First-principles data

In the lab, ZrGeO4 (I41/a) shows a highest zone-centre phonon of 802 cm⁻¹ (powder, Raman spectroscopy). Calculations on ZrGeO4 in Cmmm with MACE-MPA-0 (machine-learned potential) (remark: without LO-TO splitting) yield a highest Γ-point phonon frequency of 742 cm-1. With LDA, we obtain for TaWTe4 in P-6m2 an average volume per atom of 24.5 Å³ per atom.